AlGaN2 (space group P3m1, trigonal), (2,2) superlattice | DFT (r2SCAN) | transverse sound velocity vt of the polycrystalline aggregate: 5.080 km s⁻¹ | θD from the mean sound velocity: 757.1 K
AuB2 (space group P6/mmm, hexagonal) | DFT-PBEsol | cell volume per atom: 10.6 Å³/atom; vs experiment: volume 10.02 Å³/atom (diffraction)